crystal, space group, system, experiment, theory, remark, result
LaCu2PS2, "I4/mmm, tetragonal", -, -, DFT (PBE), -, electronic DOS in a window of about ±0.2 eV centered on the Fermi energy 1.325 states/eV per atom
GaSb (gallium(III) antimonide), "P4/mmm, tetragonal", lattice parameters set to AlSb values, -, DFT (PBE), -, average nearest-neighbor distance 3.091 Å; average of the 14 shortest interatomic distances from the Ga site 3.294 Å
Re2WMoTe8, "Pm, monoclinic", -, -, PBE+D3(BJ), -, electronic DOS in a window of about ±0.4 eV centered on the Fermi energy 0.406 states/eV per atom
3C-carborundum, "F-43m, cubic", 12 GPa, -, Vashishta (force field), -, relative enthalpy ΔH vs. the P63mc polymorph (form 1) -10.26 meV per atom
NbP (niobium monophosphide), "P-6m2, hexagonal", -, -, PET-OMAD-S (machine-learned potential), -, volume 15.5 Å³ per atom
CsRbNiF6, F-43m, -, -, MACE-MPA-0 (machine-learned potential), -, lowest zone-center optical phonon frequency (negative if imaginary) 64.92 1/cm
AlSe, -, sheet, -, r2SCAN meta-GGA, -, directionally averaged hole effective mass (harmonic mean) 2.696 m_e
TaW2N3, "P-6m2, hexagonal", +2% biaxial strain parallel to (0001), -, DFT-LDA, -, volume 10.4 Å³ per atom
ReRu, P3m1, -, -, LDA (VWN), -, electronic DOS in a window of about ±0.2 eV centered on the Fermi energy 0.758 states/eV per atom
ordered W0.5Mo0.5N, "P-3m1, trigonal", -, -, DFT (PBE), -, volume 10.2 Å³ per atom
CdGeNP, "P3m1, trigonal", -, -, DFT (PBE), -, volume 18.7 Å³ per atom
tetragonal PbTiO3, P4mm, -, "highest zone-centre phonon 626.8 cm⁻¹ (tetragonal perovskite, ceramic, 300 K, unpolarised Raman)", WC, without LO-TO splitting, highest phonon wavenumber at q = 0 (without LO–TO splitting) 581 1/cm